Calculated properties

Within SevenNet-0 (machine-learned potential), Nb₂NiV [Ama2, #40] is found to have a mean atomic volume of 15.4 Å³/atom.
rocksalt GaN was studied in r2SCAN meta-GGA, where its mean atomic volume equals 9.4 Å³/atom. Experimentally, GaN (P63mc) has a volume of 11.52 Å³/atom (diffraction).
Cr₂MoW₃ [P4/mmm, #123] was studied in r²SCAN+rVV10, where its mean atomic volume equals 14.3 Å³/atom.
Within DFT (PBEsol), CoNiB [Fdd2] is found to have a mean atomic volume of 9.1 Å³/atom.
Within r2SCAN meta-GGA, Ta3Nb3Pd2 [R32] is found to have a mean atomic volume of 17.3 Å³/atom.
Within r2SCAN meta-GGA, CuPSe [Pnma] is found to have a mean atomic volume of 19.3 Å³/atom.
Cr₃Fe₅Mn₃Si₅ [R3m, #160] was studied in MACE-MPA-0 (machine-learned potential), where its mean atomic volume equals 11.2 Å³/atom.
Within PET-MAD-S 1.6 (machine-learned potential), F₃Pb [Fm3̄m, #225] is found to have a mean atomic volume of 23.1 Å³/atom.